Calculated properties

r²SCAN+rVV10 predicts that Y2GeI2 in R-3m has a m_n* parallel to the (001) plane of 0.26 m₀ and an electron effective mass m_e* along the c direction of 11 m₀.
r²SCAN+rVV10 gives C16H17NO5 in P-1 an energy above the convex hull of 167 meV per atom, a crystal binding energy relative to isolated atoms of 4.98 eV/atom and a mass density of 1.48 g/cm^3.
DFT (r2SCAN) predicts that intermetallic La2PdGa2 in C2/m has a bare intraband plasma frequency ħω_p of 2.24 eV, a smallest principal Drude plasma energy ħω_p of 1.98 eV, an energy of the lowest plasmon mode of 12.31 eV, a solar absorptivity of the opaque material of 42 %, a T_vis of a 10 nm film of 19 % and a spectral extent of optical hyperbolicity of 0.00 eV.
DFT (r2SCAN) gives BaNi3Si2 (barium nickel silicide) in P63/mmc a real part ε_1 of the complex permittivity for 633 nm light of -2.2 and an imaginary permittivity ε″ at 633 nm of 10.
r²SCAN+rVV10 gives K6MnTe4 (potassium manganese telluride) in P63mc a cell volume per atom of 38.8 Å3/atom. In the lab, it shows a volume of 39.30 Å³/atom (diffraction).
r²SCAN+rVV10 shifted to the HSE06 gap gives C4H16In2N2S7Sb2 in C2/c an index of refraction at 56° to the a-axis for a wavelength of 589 nm of 2.12, a principal index of refraction at λ = 589 nm with vibration direction 23° from c of 2.24 and a refractive index along the b axis at 589 nm of 2.31.
r²SCAN+U gives CoMnV4O12 (cobalt manganese vanadium oxide) in P1 a formation energy per atom of -2.23 eV/atom.
r²SCAN+U predicts that BiMnFeAmO6 in P21 has a shortest Mn–O distance of 1.90 Å, a shortest Fe–O distance of 2.01 Å, a shortest Bi–O distance of 2.28 Å and a shortest Am–O distance of 2.33 Å.
DFT (r2SCAN) predicts that intermetallic Sc2CoZn in Cmcm has a CIE 1976 lightness of 73, a CIELAB a* of -4, a CIE 1976 b* coordinate of -1 and a colour coordinate C* (CIELAB) of 4.
r²SCAN+rVV10 gives Tl3Ca2NpSe6 (thallium calcium neptunium selenide) in C2/m an energy above the convex hull of 47 meV per atom, a crystal binding energy relative to isolated atoms of 4.05 eV/atom, a mass density of 6.77 g/cm^3 and a formation energy per atom including spin-orbit coupling of -1.307 eV/atom.
hybrid DFT (HSE06) predicts that C12H24B2F8GdNa5O21 in R32 has a theoretical direct gap E_g^dir of 6.99 eV.
DFT (r2SCAN) predicts that CaMgTl2 in Fm-3m has a real part ε_1 of the complex permittivity for 633 nm light of -17 and an imaginary permittivity ε″ at 633 nm of 4.9.